Simulation summary

Y<sub>4</sub>GeTe<sub>3</sub> (space group Cmmm) by r2SCAN => modulus of elasticity in shear 39 GPa, elastic modulus 96 GPa
Sr<sub>2</sub>ThGe<sub>4</sub>O<sub>12</sub> (space group P4/nbm), neutral strontium vacancy defect, Sr-rich regime by r2SCAN => defect formation enthalpy ΔH<sub>f</sub> 10.87 eV
Cs<sub>2</sub>LaSb<sub>4</sub>O<sub>12</sub>Cl (space group R-3) by r2SCAN+rVV10 => volumetric mass density 4.99 g/cm³, decomposition energy ΔE<sub>d</sub> (compound minus competing phases) -1 meV/atom, E<sub>coh</sub> 4.67 eV per atom
K<sub>2</sub>(SH)(SeH) (space group Pm) by HSE06 => calculated E<sub>g</sub> 4.11 eV
Rb<sub>9</sub>ScRh<sub>8</sub>Sn<sub>12</sub>O<sub>42</sub> (space group P-1) by r2SCAN => cell volume per atom 16.7 Å3/atom
BaTi(PO4)2 (space group C2/m) by r2SCAN => heat of formation -2.97 eV per atom
Sr<sub>15</sub>SnW<sub>8</sub>O<sub>40</sub> (space group P1) by r2SCANh => cell volume per atom 13.8 Å3/atom
Rb<sub>4</sub>SeS<sub>5</sub> (space group Pmc2<sub>1</sub>) by r2SCAN+rVV10 => volumetric mass density 3.23 g/cm³, decomposition energy ΔE<sub>d</sub> (compound minus competing phases) -2 meV/atom, E<sub>coh</sub> 3.12 eV per atom
lanthanum oxide bromide (LaOBr) (space group P4/nmm) by r2SCAN+rVV10 => net magnetization 0.00 μB/atom
TiO2 (space group Cmcm) by HSE06 => calculated minimum direct energy gap 4.13 eV [measured: TiO2 (anatase, I41/amd): smallest direct gap 3.5 eV]
KGeTaO5 (space group Pna21) by r2SCAN => net magnetization 0.00 μB/atom
HfAuIn (space group P6<sub>3</sub>mc) by r2SCAN => net magnetization 0.00 μB/atom
magnesium bismuthate (Bi<sub>2</sub>MgO<sub>6</sub>) (space group P321) by HSE06 => calculated E<sub>g</sub> 1.75 eV [measured: Bi2MgO6 (P42/mnm): optical gap 1.8 eV (at an unstated temperature, on a degenerate n-type polycrystal)]
alpha-copper(I) gallium oxide by HSE06 => HSE06 bulk modulus 170 GPa, G<sub>HSE06</sub> 63 GPa, Young's modulus calculated with HSE06 169 GPa [measured: bulk modulus 202 GPa (delafossite, powder)]
PbSnGe<sub>2</sub>Se<sub>4</sub> (space group Pm), interstitial hydrogen by r2SCAN+rVV10, against HSE06's band edges => formation energy of interstitial H⁺ with the Fermi level at the valence band maximum 0.65 eV
CsLa<sub>2</sub>SbS<sub>2</sub> (space group P-3m1), (0001) surface plane by r2SCAN+rVV10 => IP 0.88 eV